DFT results

Calculations on RaAgSF [P4/nmm] (uniaxial strain ε = +3% along [001]) with DFT-HSE06 yield a unit-cell edge length a of 4.299 angstrom, a unit cell dimension c of 9.835 angstrom, a ρ_calc of 7.034 g/cm^3, an average nearest-neighbour interatomic distance of 2.712 angstrom, a d_min(F–first shell) of 2.723 angstrom and a maximum first-shell F–neighbour separation r_max of 3.040 angstrom.

Calculations on GaS [R-3m] with HSE06+D3 yield a unit-cell edge length a of 3.592 angstrom, a unit cell dimension c of 23.70 angstrom, a ρ_calc of 3.830 g/cm^3, an average nearest-neighbour interatomic distance of 2.329 angstrom, a d_min(Ga–first shell) of 2.329 angstrom and a maximum first-shell Ga–neighbour separation r_max of 2.449 angstrom. Experimentally, it has a = 3.605, c = 23.45 Å (3-layer polytype, powder X-ray diffraction). Experimentally, GaS (hexagonal, P63/mmc) has a density of 3.8 g/cm³ (298 K).

With DFT-r2SCAN, we obtain for Ni3Sn4 [C2/m] (uniaxial strain ε = -2.4% along [100]) a unit-cell edge length a of 11.89 angstrom, a lattice parameter b of 4.091 angstrom, a unit cell dimension c of 5.231 angstrom, a ρ_calc of 8.804 g/cm^3, an average nearest-neighbour interatomic distance of 2.578 angstrom and a d_min(Sn–first shell) of 2.507 angstrom. As measured, Ni3Sn4 (C2/m) has a = 12.214, b = 4.06, c = 5.219 Å (diffraction, on the paper's own axes). As measured, unstrained Ni3Sn4 (C2/m) has a density of 8.65 g/cm³ (298 K).

Calculations on N2O [Pnma] with HSE06+D3 (remark: doubtful: two programs disagree under rev-vdW-DF2) yield a unit-cell edge length a of 6.099 angstrom.